First-principles data

With DFT-PBEsol, we obtain for PdCo3B2 [Fmm2] a volume of 9.2 Å³/atom.
Calculations on CeSF [P4/nmm] (-0.75% biaxial strain in the (001) plane) with PET-OMat-S (machine-learned potential) yield a volume of 18.2 Å³/atom. Experiment gives unstrained CeSF (P4/nmm) a volume of 18.58 Å³/atom (diffraction).
With DFT-PBEsol, we obtain for ScMo2AlIn3 [Cmmm] (Cmmm order with 25% unlike pairs) a volume of 18.7 Å³/atom.
Calculations on MgSb2 [Cmce] with DFT-PBEsol yield a volume of 27.8 Å³/atom.
With PET-OMAD-S (machine-learned potential), we obtain for TiTa2Nb4 [C2/m] a volume of 17.4 Å³/atom.
Calculations on Ge4SnS3Se2 [I4/mmm] (at 1 GPa) with DFT (r2SCAN) yield a volume of 21.6 Å³/atom.
With DFT (r2SCAN), we obtain for KHgCl3 [Pm-3m] a volume of 29.2 Å³/atom.
Calculations on LiAg2TaSe4 [I-4] (-4.5% uniaxial strain along [100]) with hybrid DFT (HSE06) yield a volume of 26.1 Å³/atom.
With DFT (r2SCAN), we obtain for LuHOSe [P21/m] a volume of 15.9 Å³/atom.
Calculations on Al2PSb [Fdd2] (I-4 order) with DFT-PBEsol yield a volume of 24.4 Å³/atom.
Calculations on BaCuZn2 [Cmcm] with rSCAN yield a volume of 22.8 Å³/atom.
With AM05, we obtain for rutile (TiO2) a volume of 10.4 Å³/atom. Experimentally, it has a volume of 10.41 Å³/atom (diffraction).
Calculations on ScPtCuIn [F-43m] with DFT (r2SCAN) yield a volume of 16.9 Å³/atom.
With vdW-DF3-opt2, we obtain for Na3LiS4 [Amm2] a volume of 24.5 Å³/atom.
With DFT (r2SCAN), we obtain for ZrW2CrN2 [P4mm] a volume of 12.0 Å³/atom.
With DFT (r2SCAN), we obtain for Hf2PtGe [P21/m] (+1% biaxial strain in the (001) plane) a volume of 19.0 Å³/atom.